MgTiIrGa (F-43m) / r2SCAN / calculated band gap 1.26 eV
Hg3CdSe2Te2 (Pmm2) / LDA (remark: doubtful: it includes the strain energy of another functional's geometry) / formation energy -0.22 eV per atom
Cu3AlS4 (I-42m), ε_[001] = +2.25%, uniaxial / PET-MAD-S 1.6 (machine-learned potential) (remark: without LO-TO splitting) / highest zone-center phonon frequency 427 cm⁻¹
PtAu3 (C2/m), -2.4% biaxial strain parallel to (001) / SG4 / volume 16.2 Å³ per atom
MgV2O6 (C2/m), -2.4% uniaxial strain along [100] / GW (G0W0 from HSE06) (remark: doubtful: a label or description may not fit the structure that was computed) / calculated smallest direct gap 5.433 eV
Sn2Ge3C (Cm) / HSE12s / calculated band gap 0.00 eV
ScAlSn (I4/mmm) / PET-OMat-S (machine-learned potential) / formation energy -0.44 eV per atom
LiNbO3-type magnesium metasilicate / rigid-ion Morse (force field) / volume 8.9 Å³ per atom [experimental value: MgSiO3 (Pbca): volume = 10.41 Å³/atom (diffraction)]